DFT results

Within EAM (force field), D03 Cu3Al (+0.75% uniaxial strain along [111]) is found to have an E_strained − E_unstrained of 0.440 meV/atom and a uniaxial stress (+ tensile, − compressive) of 1.554 GPa.

Within DD-RSH-CAM, dolomite CaMgC2O6 (#148) is found to have a calculated band-gap energy of 10.2 eV.

ZrSi2C3 (Imm2) was studied in r²SCAN, where its cell parameter a equals 3.211 Å, its b equals 9.925 Å, its lattice constant c equals 4.569 Å, its crystal density equals 4.183 g/cm^3 and its ⟨d_NN⟩ equals 1.930 Å.

MgGeO3 (R32) was studied in PET-OMat-S (machine-learned potential), where its arithmetic mean of the Voigt and Reuss shear moduli equals 92.18 GPa, its E_Hill equals 233.9 GPa, its elastic stiffness c11 equals 294.6 GPa, its elastic stiffness c12 equals 119.0 GPa, its elastic stiffness c13 equals 92.71 GPa and its elastic stiffness c33 equals 319.8 GPa.

Ir1 Na1 Te2 (#160) was studied in r²SCAN (remark: doubtful: two programs disagree under PBEsol), where its enthalpy of formation equals -0.6 eV/atom.

Ag1 Cs1 I2 (#129) was studied in PET-MAD-S 1.6 (machine-learned potential) (remark: without LO-TO splitting), where its highest phonon wavenumber at q = 0 (without LO–TO splitting) equals 131 1/cm.

BaRaCaWO6 (F-43m) was studied in PBEsol+D3(BJ), where its average electron effective mass equals 0.75 m_0.

Within BEEF-vdW, Pb3SeTe2 (Immm) (-1% biaxial strain in the (001) plane) is found to have a mean atomic volume of 34 Å3/atom.

Ag1 Bi1 S1 Se1 (#156) was studied in rMS-RPBEl, where its mean atomic volume equals 26 Å3/atom.

Experiment gives unstrained InP (zinc blende (B3), F-43m) a highest zone-centre phonon of 306.9 cm⁻¹ (confocal micro-Raman). Within optB86b-vdW, rock-salt InP (Fm-3m) (-2.25% uniaxial strain along [111]) (remark: without LO-TO splitting) is found to have a highest phonon wavenumber at q = 0 (without LO–TO splitting) of 169 1/cm.

Within HSE06, C1 Mg1 N2 (#166) (-1% uniaxial strain along [11-20]) is found to have a calculated band-gap energy of 5.0 eV.

When TiF3 (R-3c) is measured, the volume is 14.53 Å³/atom (diffraction). Within GGA-PBEsol, ReO3-type TiF3 is found to have a mean atomic volume of 15 Å3/atom.

Ag1 Au1 Cl6 (#148) (-1% biaxial strain in the (0001) plane) was studied in CHGNet 0.3.0 (machine-learned potential), where its lowest optical-branch frequency at the BZ center (negative for an imaginary mode) equals -98.94 1/cm.

Ag1 S4 Ti1 Y1 (#74) was studied in GGA-PBEsol (remark: without LO-TO splitting), where its highest phonon wavenumber at q = 0 (without LO–TO splitting) equals 355 1/cm.

Within r²SCAN, Sc2 Te1 (#194) is found to have a density of states within about 0.2 eV of the Fermi energy of 1.845 states/eV per atom, a direction-averaged Drude plasma frequency of 2.646 eV, a free-carrier plasma energy in the ab plane of 2.502 eV, an intraband plasma energy for polarisation parallel to the c axis of 2.912 eV, an orientation-averaged ρλ product of 12.64 10⁻¹⁶ Ω m² and a (ρλ)_ab of 12.95 10⁻¹⁶ Ω m².

HfTi2GaB (P4/mmm) was studied in HSE06, where its enthalpy of formation equals -0.5 eV/atom.

Within PET-OMat-S (machine-learned potential), Co2 In2 Ni1 (#160) is found to have an arithmetic mean of the Voigt and Reuss shear moduli of 26.94 GPa, an E_Hill of 74.96 GPa, an elastic stiffness c11 of 196.4 GPa, an elastic stiffness c12 of 84.04 GPa, an elastic stiffness c13 of 79.27 GPa and an elastic stiffness c33 of 160.1 GPa.

La3Y3InGa2Ge3 (C2) (-1.5% biaxial strain in the (001) plane) was studied in GGA-PBEsol (remark: without LO-TO splitting), where its highest phonon wavenumber at q = 0 (without LO–TO splitting) equals 203 1/cm.

TiZrGe (I4/mmm) was studied in r2SCAN-L, where its density of states within about 0.2 eV of the Fermi energy equals 0.699 states/eV per atom.

ordered In0.5Al0.5Sb0.25As0.75 (#115) (+1.5% uniaxial strain along [001]) was studied in GGA-PBEsol (remark: without LO-TO splitting), where its highest phonon wavenumber at q = 0 (without LO–TO splitting) equals 347 1/cm.

Within r²SCAN, CuRh4Ti5 (P4/mmm) is found to have an enthalpy of formation of -0.6 eV/atom.

Within GGA-PBEsol, C15 TaCr2 (+2% uniaxial strain along [111], other dimensions held) is found to have a lowest optical-branch frequency at the BZ center (negative for an imaginary mode) of 144.8 1/cm.

Within r²SCAN, Cu1 Nb1 Ru2 W2 (#99) is found to have a density of states within about 0.2 eV of the Fermi energy of 0.929 states/eV per atom, a direction-averaged Drude plasma frequency of 6.379 eV, a free-carrier plasma energy in the ab plane of 7.158 eV, an orientation-averaged ρλ product of 6.561 10⁻¹⁶ Ω m² and a (ρλ)_ab of 5.059 10⁻¹⁶ Ω m².

HfNb2MoC4 (P2/m) was studied in GGA-PBEsol, where its enthalpy of formation equals -0.6 eV/atom.